Computed values

Calculations on Y₄P₃Bi (Pm3̄m) (pressure: 2 GPa) with SOGGA yield a mean atomic volume of 23.3 Å³/atom.
Calculations on AuRuTi₄ (P4/mmm) with MACE-MPA-0 (machine-learned potential) yield a mean atomic volume of 16.2 Å³/atom.
In experiments on unstrained PtS (P42/mmc), the volume is 18.36 Å³/atom (diffraction). With WC, we obtain for PtS (P42/mmc) (-1.5% biaxial strain in the (001) plane) a mean atomic volume of 18.1 Å³/atom.
With GGA-PBEsol, we obtain for Fe₄MoTa (P3̄m1) ((0001)-plane biaxial strain: +2.4%) (remark: doubtful) a mean atomic volume of 12.4 Å³/atom.
With PET-OMat-S (machine-learned potential), we obtain for In₉CuNi₅ (P31m) a mean atomic volume of 18.4 Å³/atom.
Calculations on HfTi3N2 (Imma) with r²SCAN yield a mean atomic volume of 13.1 Å³/atom.
Experimentally, unstrained SiSe2 (Ibam) has a volume of 28.25 Å³/atom (diffraction). Calculations on SiSe₂ (P3̄m1) (-2% [112̄0] uniaxial strain) with MACE-MPA-0+D3(BJ) (machine-learned potential) yield a mean atomic volume of 20.5 Å³/atom.
With GGA-PBEsol, we obtain for ilmenite-type VCuO₃ (R3̄) a mean atomic volume of 9.7 Å³/atom.
Experiment gives CuLaOS (P4/nmm) a volume of 17.00 Å³/atom (diffraction). Calculations on CuLaOS (P4/nmm) with r²SCAN yield a mean atomic volume of 16.9 Å³/atom.
Measurements on Mg4Ta2O9 (P-3c1) find a volume of 10.82 Å³/atom (diffraction). Calculations on corundum-type Mg4Ta2O9 (P-3c1) with HSE yield a mean atomic volume of 10.8 Å³/atom.
Calculations on Fe5PdPt6 (Immm) with r²SCAN yield a mean atomic volume of 14.2 Å³/atom.
With r²SCAN, we obtain for AlGaHgSe₃Te (P1) a mean atomic volume of 27.9 Å³/atom.
Calculations on Pd₅Ir₃ (P4/mmm) with r²SCAN yield a mean atomic volume of 14.7 Å³/atom.
Experiment gives Zr3Al4C6 (R3m) a volume of 11.97 Å³/atom (diffraction). Calculations on Zr₃Al₄C₆ (R3̄m) with GGA-PBEsol yield a mean atomic volume of 12.0 Å³/atom.
Calculations on LuPt2Al2 (P4/nmm) with MS-B86bl yield a mean atomic volume of 17.7 Å³/atom.
With GGA-PBEsol, we obtain for CoMgK₂H₆ (P3̄m1) a mean atomic volume of 13.7 Å³/atom.